{"compound": "FeCo2Si6", "space_group": "I4/mmm", "method": "r2SCAN, from the optical spectrum", "ωp,intra [eV]": 4.70}
{"compound": "NaTlGa2Te3", "space_group": "C2/m", "method": "r2SCAN meta-GGA", "ε_elec from r2SCAN": 9.24}
{"compound": "MgBe3Se4", "space_group": "P-43m", "system": "(331) surface", "method": "r2SCAN+rVV10", "remark": "may be polar", "surface energy per unit area [J/m²]": 0.81}
{"compound": "Al4GeO8", "space_group": "P42/nnm", "method": "Boltzmann equation in r2SCAN", "wave-like tunneling fraction of the lattice thermal conductivity at 300 K from the Boltzmann transport equation with r2SCAN [%]": 1.94, "r2SCAN Boltzmann-transport lattice thermal conductivity anisotropy (highest/lowest direction) at 300 K": 1.07, "lattice thermal conductivity along the least conductive direction at 300 K (r2SCAN) [W/(m K)]": 30.6, "r2SCAN BTE mode-averaged phonon linewidth normalized by frequency at 300 K [%]": 0.64, "direction-averaged lattice contribution to the thermal conductivity at 300 K from Boltzmann transport theory at the r2SCAN level [W/(m K)]": 32.07}
{"compound": "LaFe6Pd2TlSb24", "space_group": "Fd-3", "method": "DFT (PBEsol)", "mean atomic volume [A^3/atom]": 22.4}
{"compound": "scheelite-type CaMoO4", "space_group": "I41/a", "method": "HSE06 hybrid DFT", "mean atomic volume [A^3/atom]": 13.1, "observed": "volume = 12.98 Å³/atom (diffraction)"}
{"compound": "YAg3Te3", "space_group": "R-3", "method": "PBEsol, with HSE06's band energies", "remark": "not converged", "momentum relaxation time τm of electrons [fs]": 35, "electron mobility μe along the most favorable axis, from full electron–phonon matrix elements [cm2/V·s]": 310, "thermopower magnitude at an electron density of 10¹⁸ cm⁻³ from the same model [μV K⁻¹]": 320, "electron density-of-states effective mass (HSE06) [m0]": 0.31, "electron mobility perpendicular to the c axis in a tetragonal, trigonal or hexagonal crystal [cm2/V·s]": 140, "product of the electron mobility and the 3/2 power of the relative DOS effective mass [cm2/V·s]": 34}
{"compound": "SnSiTe2", "space_group": "Cm", "method": "r2SCAN meta-GGA", "calculated density [g/cm3]": 5.70, "energy relative to competing phases [meV per atom]": 211, "atomisation energy per atom [eV/atom]": 3.09}
{"compound": "3R-tungsten(IV) sulfide", "space_group": "R3m", "method": "G0W0 from r2SCAN, with spin-orbit coupling where it matters, averaged at 300 K, over all directions", "average hole effective mass (G0W0) [m0]": 0.67, "observed": "WS2 (single layer, P63/mmc): hole mass = 0.4 m_e (monolayer, film, 110 K, ARPES)"}
{"compound": "BeTi2O3", "space_group": "P-62m", "method": "r2SCAN+U", "remark": "the magnetic order is undecided", "net magnetization [μB/atom]": 0.00}
{"compound": "MgIn2SiP4(110) surface", "space_group": "I-42m", "method": "r2SCAN meta-GGA", "surface energy per unit area [J/m²]": 0.82}
{"compound": "CuCdSi3Sb5", "space_group": "P1", "system": "temperature: 300", "method": "Boltzmann equation in r2SCAN+rVV10", "mean phonon thermal conductivity κph at 300 K calculated using r2SCAN with van der Waals corrections [W/(m K)]": 8.2, "r2SCAN BTE phonon thermal conductivity κph in the direction of poorest heat conduction at 300 K [W/(m K)]": 7.89, "r2SCAN Boltzmann-transport lattice thermal conductivity anisotropy (highest/lowest direction) at 300 K": 1.09, "r2SCAN BTE mode-averaged phonon linewidth normalized by frequency at 300 K [%]": 0.86, "wave-like tunneling fraction of the lattice thermal conductivity at 300 K from the Boltzmann transport equation with r2SCAN [%]": 0.71}
{"compound": "Sc3MgAl7Ge(113) surface", "space_group": "Pmmm", "method": "r2SCAN meta-GGA", "workfunction [eV]": 4.18}
{"compound": "TlBiHfTiO6", "space_group": "R3m", "method": "r2SCAN meta-GGA", "compression modulus [GPa]": 105}
{"compound": "molybdenum tetrafluoride oxide (MoOF4)", "space_group": "I4", "system": "(110) surface plane", "method": "r2SCAN meta-GGA", "surface energy per unit area [J/m²]": 0.05}
{"compound": "Ta8MoGa2Sn(010) surface", "space_group": "Cccm", "method": "DFT (PBEsol)", "workfunction [eV]": 4.48}
{"compound": "BaSr3Mn4O12", "space_group": "P-3m1", "method": "r2SCAN+U", "calculated density [g/cm3]": 5.64, "energy relative to competing phases [meV per atom]": 4}
{"compound": "Ni3GeO6", "space_group": "R3", "method": "r2SCAN+U", "calculated density [g/cm3]": 6.11, "energy relative to competing phases [meV per atom]": 52}
{"compound": "ZnAlSiN3", "space_group": "Cm", "system": "temperature: 300, grain: 20", "method": "HSE06 hybrid DFT", "lattice thermal conductivity along the most conductive direction at 300 K from the Boltzmann transport equation with HSE06 [W/(m K)]": 82.55, "isotopically pure mean κL at 300 K (HSE06, BTE) [W/(m K)]": 70.86, "four-phonon scattering fraction for heat-carrying phonons at 300 K (BTE, HSE06) [%]": 2.8, "κ-weighted median phonon MFP (HSE06, BTE, 300 K) [nm]": 514.6, "κL along a at 300 K (HSE06, BTE) [W/(m K)]": 61.04, "b-axis lattice thermal conductivity at 300 K (HSE06, phonon BTE) [W/(m K)]": 82.55}
{"compound": "osmium disilicide (OsSi2)", "space_group": "Cmce", "method": "a learned potential, quasi-harmonic to first order, on a structure that the potential relaxed and DFT didn't", "direction-averaged linear CTE at 300 K (MLIP) [10⁻⁶/K]": 5.7, "mean αL (ML potential, 300–1000 K) [10⁻⁶/K]": 6.4, "Grüneisen parameter γ at 300 K (MLIP)": 1.49, "thermal pressure coefficient αK_T at 300 K (MLIP) [MPa/K]": 3.66, "axial thermal expansivity along a at T = 300 K using a machine-learned force field [10⁻⁶/K]": 6.0, "MLIP-predicted axial thermal expansion coefficient αb at 300 K [10⁻⁶/K]": 5.4}
{"compound": "AgUS3", "space_group": "C2/m", "method": "r2SCAN meta-GGA", "calculated Kane energy EP of the lowest direct interband transition [eV]": 0.01}
{"compound": "Ca2CuNi2V3O12", "space_group": "P21/c", "method": "r2SCAN+U", "net magnetization [μB/atom]": 0.00}
{"compound": "SrBiFeTiO6", "space_group": "R3", "method": "r2SCAN+U", "mean atomic volume [A^3/atom]": 12.4}
{"compound": "HfTaNi", "space_group": "P4/mbm", "system": "(112) surface, no spin", "method": "r2SCAN meta-GGA", "surface energy per unit area [J/m²]": 2.44}
{"compound": "ErMnCo", "space_group": "Imma", "method": "r2SCAN meta-GGA", "mean atomic volume [A^3/atom]": 16.4}
{"compound": "LaAg4Zn4In4", "space_group": "I4/mcm", "method": "r2SCAN meta-GGA", "mean atomic volume [A^3/atom]": 20.1}
{"compound": "LiTi4N4", "space_group": "I4/m", "method": "r2SCAN meta-GGA", "enthalpy of formation [eV/atom]": -1.67}
{"compound": "CdHfN2", "space_group": "R-3m", "method": "HSE06 hybrid DFT", "calculated minimum vertical gap between the valence and conduction bands [eV]": 3.27}
{"compound": "Li7I6Br", "space_group": "R3", "method": "r2SCAN meta-GGA", "calculated density [g/cm3]": 3.33, "energy relative to competing phases [meV per atom]": 4, "atomisation energy per atom [eV/atom]": 2.86}
{"compound": "CsFe4Te4", "space_group": "C2/m", "method": "r2SCAN meta-GGA", "net magnetization [μB/atom]": 0.00}
{"compound": "NiAs-type IrSb(20-21) surface", "method": "DFT (PBEsol)", "workfunction [eV]": 4.58}
{"compound": "Zr3TiO8(001) surface", "space_group": "I-42m", "method": "r2SCAN meta-GGA", "surface energy per unit area [J/m²]": 1.29}